1. In2Ta3Cl9 (C2/m, #12): r2SCAN+rVV10 density 5.24 g/cm³, energy above competing phases -17 meV/atom, cohesive energy 4.43 eV/atom
2. Gd2Pd2Pt5 (C2/m, #12): r2SCAN density 15.47 g/cm³, energy above competing phases 13 meV/atom, cohesive energy 5.83 eV/atom, states at Fermi level 0.48 per eV per atom
3. BeFe2SCl4 (I4_1/amd, #141): r2SCAN+U density 2.79 g/cm³, energy above competing phases 146 meV/atom
4. HfFeH6 (F-43m, #216): r2SCAN computed band gap 2.23 eV
5. MnSb2O6 (P-31m), start: r²SCAN: DFT (r2SCAN) band gap of the r2SCAN run from which G0W0 starts 1.47 eV
6. Fe(OH)Cl2·H2O (P1): r2SCAN+rVV10 largest atomic moment 3.73 μB, magnetisation 0.00 T, lead of parallel spins over the best other order -122.2 meV per magnetic atom
7. Ni5Sb (C2/m, #12): r2SCAN energy of formation -0.03 eV/atom
8. NaAg2TaS4 (P-42m, #111): HSE06 computed least direct gap 3.03 eV
9. silver vanadium phosphorus oxide (C2/m, #12): PBE volume 13.0 Å³/atom; vs measured: volume = 12.33 Å³/atom (diffraction)
10. Co2IrPd2 (Immm, #71): r2SCAN density 12.85 g/cm³, energy above competing phases 74 meV/atom, states at Fermi level 0.84 per eV per atom
11. KBe4P3 (P4/mmm, #123): r2SCAN+rVV10 volume 15.5 Å³/atom
12. Cs3BiSe3 (P213): HSEsol computed least direct gap 2.84 eV, computed band gap with spin-orbit coupling 2.58 eV, density 4.77 g/cm³, energy above competing phases -62 meV/atom
13. lanthanum diarsenide (P-1, #2): r2SCAN density 6.26 g/cm³, energy above competing phases 34 meV/atom, cohesive energy 4.43 eV/atom, states at Fermi level 0.25 per eV per atom; vs measured: LaAs2 (high-temperature LaAs2 type (above 750 C), C2/c): density = 6.389 g/cm³ (B2/b setting, gamma = 135.16 deg, X-ray diffraction)
14. Ba2IrH5 (Pmn2_1, #31): HSE06 computed band gap 1.27 eV
15. FrRbHfF6 (Cm, #8): PBEsol volume 24.6 Å³/atom
16. Cs3SbS3 (P213): r2SCAN+rVV10 density 3.84 g/cm³, energy above competing phases -84 meV/atom, cohesive energy 3.24 eV/atom
17. PaAu2 (P6/mmm, #191): r2SCAN volume 20.9 Å³/atom
18. CdSnSBr2 (Cmcm): HSE06 computed least direct gap 3.08 eV
19. Hg5O4Cl2 (P-1): r2SCAN+D4 energy of formation -0.52 eV/atom
20. Li3Fe6O10 (P1): r2SCAN+U computed least direct gap 1.97 eV
21. BeTaN2 (P63mc): r2SCAN largest atomic moment 0.22 μB, magnetisation 0.23 T, size of the spin polarisation at Fermi level 83 %, lead of parallel spins over the best other order 0.4 meV per magnetic atom
22. MgMn3Fe3SiP3 (P-6m2, #187): PBE energy of formation -0.52 eV/atom
23. AgHgMo2F16 (P-1): r2SCAN+U volume 16.1 Å³/atom
24. NiCuAl3 (P3m1, #156): r2SCAN energy of formation -0.46 eV/atom
25. YNiIr4 (P-6m2): r2SCAN shear modulus 103 GPa, Young's modulus 270 GPa
26. TiTa8Te (P4/nmm, #129), compare: mixture: PBEsol volume in PBEsol 18.43 Å³ per atom, formation energy in PBEsol -0.126 eV per atom
27. K6Po2Te (Immm): r2SCAN+rVV10 energy of formation -1.11 eV/atom
28. Na3AsF6 (C2/m): r2SCAN computed band gap 5.53 eV
29. Y4Rh4Si7 (Imm2, #44): r2SCAN net moment 0.00 μB/atom
30. NaBi2VO6 (P2_1, #4): r2SCAN shear modulus 24 GPa, Young's modulus 63 GPa
31. K2NiAs2 (Cmcm), no spin: r2SCAN density 3.47 g/cm³, cohesive energy 2.79 eV/atom, states at Fermi level 0.62 per eV per atom
32. CsZnSb (P4/nmm): PBE energy of formation -0.35 eV/atom